{"compound": "Ga2ZnO4 spinel", "method": "PBE", "V/N [Å3/atom]": 10.8}
{"compound": "1:2 ordered perovskite Ta2MgBa3O9", "method": "PBE0", "calculated energy band gap [eV]": 5.69}
{"compound": "Tl4PbTe3", "space_group": "I4/mcm", "method": "HSEsol", "calculated smallest direct gap [eV]": 0.19, "expt.": "band gap = 0.19 eV (tetragonal, single crystal, ellipsometry / UV-vis diffuse reflectance)"}
{"compound": "Nb2CAs MAX phase", "space_group": "P63/mmc", "method": "PBE0", "bulk modulus B0 [GPa]": 231, "expt.": "bulk modulus = 224 GPa (295 K, synchrotron X-ray diffraction in a diamond anvil cell to 41 GPa)"}